Computed values

With DFT (PBE), we obtain for trimolybdenum phosphide in I-42m (-0.5% isotropic strain within the (001) plane) a calculated band gap of 0.00 eV. In the lab, unstrained Mo3P (I-42m) shows a band gap of 0 eV (a metal, no gap).
With PBE+D3(BJ), we obtain for HgZnS2 in P6_3mc (+0.75% [1-100] uniaxial strain) a harmonic average of the effective mass of holes over crystal directions of 0.230 m0, an E_strain of 0.176 meV/atom and a uniaxial tensile stress (negative in compression) of 0.328 GPa.
With PET-MAD-S 1.6 (machine-learned potential), we obtain for MgHg5S3Se3 in P3m1 a compression modulus of 50 GPa.
Calculations on Ag in Im-3m with DFT (PBEsol) yield a mean atomic volume of 16.8 Å3/atom. In experiments on Ag (Fm-3m), the volume is 17.06 Å³/atom (diffraction).
Calculations on dibismuth tetroxide in Fm-3m with PET-MAD-S 1.6 (machine-learned potential) yield a compression modulus of 111 GPa.
Calculations on wurtzite aluminum monophosphide with r2SCAN meta-GGA yield a calculated direct band gap of 2.913 eV. When AlP (zincblende, F-43m) is measured, the smallest direct gap is 3.63 eV (4 K, optical).
Calculations on GeSi2 in P-3m1 (+1% isotropic strain within the (0001) plane) with GFN1-xTB (tight binding) yield a mean atomic volume of 23.0 Å3/atom.
Calculations on rock-salt indium mononitride in Fm-3m (in the unit cell of ZrN) with DFT (PBEsol) yield a modulus of rigidity (Hill average) of 127.7 GPa, a Hill-averaged Young's modulus of 325.9 GPa, an elastic modulus C11 of 402.6 GPa, an elastic modulus C12 of 162.5 GPa and an elastic modulus C44 of 133.1 GPa.
Calculations on GaB2P3 in P3m1 with MACE-MPA-0 (machine-learned potential) (remark: without LO-TO splitting) yield a highest Γ-point phonon frequency of 624 cm^-1.
With DFT (PBE), we obtain for Sn2PbSi in Pmm2 (+0.75% isotropic strain within the (001) plane) (remark: doubtful) a near-Fermi-level density of states (DOS, window half-width ≈ 0.2 eV) of 0.138 states/eV per atom.
Calculations on hexagonal tungsten silicide with SevenNet-l3i5 (machine-learned potential) yield a mean atomic volume of 13.7 Å3/atom. In the lab, WSi2 (I4/mmm) shows a volume of 13.48 Å³/atom (diffraction).
Calculations on Pb2Si3Ge5 in I-4m2 with PET-MAD-S 1.6 (machine-learned potential) yield an E_f of 0.16 eV/atom.
Calculations on MgZnTe2 in P-4m2 with PBEsol+SOC yield a mean atomic volume of 30.7 Å3/atom.
With PBE+D3(BJ), we obtain for SbTaCl8 in P2 an average nearest-neighbor distance at the 4-coordinate Sb site of 2.563 Å.
With PET-OMat-S (machine-learned potential), we obtain for Mn2PdNiSb2 in P-62m an elastic modulus C11 of -20.83 GPa, an elastic modulus C12 of 210.2 GPa, an elastic modulus C13 of 72.21 GPa, an elastic modulus C33 of 96.74 GPa and an elastic modulus C44 of 9.56 GPa.
Calculations on NiHI in P6_3/mmc (in the unit cell of VHI) with r2SCAN meta-GGA (remark: doubtful) yield a near-Fermi-level density of states (DOS, window half-width ≈ 0.2 eV) of 0.701 states/eV per atom and a spin polarization near the Fermi level of -55.97 %.
Calculations on ZrNbN2 in P4/mmm (-2.4% isotropic strain within the (110) plane) with SevenNet-l3i5 (machine-learned potential) (remark: without LO-TO splitting) yield a highest Γ-point phonon frequency of 541 cm^-1.
With DFT (PBE), we obtain for cubic ZrO2 in Fm-3m (remark: without LO-TO splitting) a highest Γ-point phonon frequency of 551 cm^-1. In experiments on ZrO2 (monoclinic, P21/c), the highest zone-centre phonon is 757 cm⁻¹ (highest Raman-active mode, Raman spectroscopy).
Calculations on Mg2ZnO3 in P-3m1 with HSE06@PBE yield a calculated band gap of 4.97 eV.
With SCAN, we obtain for In4Ga3Sb7 in R3m (R3m ordered phase, 14% dissimilar pairs) (remark: doubtful: it includes the strain energy of another functional's geometry) an E_f of -0.15 eV/atom.
Calculations on Na5PF2 in P4/mmm with PBE+D3(BJ) yield a mean atomic volume of 20.0 Å3/atom.
Calculations on PtFeNi6 in Fm-3m (biaxially strained by +1.5% in the (001) plane, cell otherwise fixed) with DFT (PBEsol) yield a net magnetization of 0.86 μB/atom.
With DFT (PBEsol), we obtain for MnFe5 in P2/m a mean atomic volume of 10.8 Å3/atom.
With r2SCAN meta-GGA, we obtain for marcasite-type ruthenium diantimonide (+1.5% isotropic strain within the (100) plane) an E_strain of 6.616 meV/atom and a mean biaxial stress (tension positive) of 3.281 GPa.
With r2SCAN meta-GGA, we obtain for rock-salt LiCl in Fm-3m a mean atomic volume of 16.5 Å3/atom. When LiCl (Fm-3m) is measured, the volume is 17.00 Å³/atom (diffraction).
With AM05, we obtain for Al4AsN3 in P-43m (remark: doubtful: it includes the strain energy of another functional's geometry) an E_f of -0.73 eV/atom.
With DFT (PBE), we obtain for TiSi3O8 in C2/m a low-frequency dielectric constant of 27.9.
With WC, we obtain for Pt2SiO4 in Fd-3m a near-Fermi-level density of states (DOS, window half-width ≈ 0.4 eV) of 0.990 states/eV per atom.
Calculations on AgCu2Al in F-43m with r2SCAN meta-GGA yield a near-Fermi-level density of states (DOS, window half-width ≈ 0.2 eV) of 0.254 states/eV per atom and a mean carrier speed at the Fermi energy of 12.93 10⁵ m/s.
Calculations on ScInBi2O6 in R3 with BLYP yield a calculated direct band gap of 3.280 eV.
With r2SCAN+D3(BJ), we obtain for W3MoS4Te4 in P3m1 an E_f of -0.51 eV/atom.
With GFN1-xTB (tight binding), we obtain for WMo3S8 in Imm2 (+1.6% biaxial strain in the (010) plane) (remark: doubtful: it relaxed to a cell whose proportions differ from the given one's by over 8%) a CBM effective mass of 0.79 m0.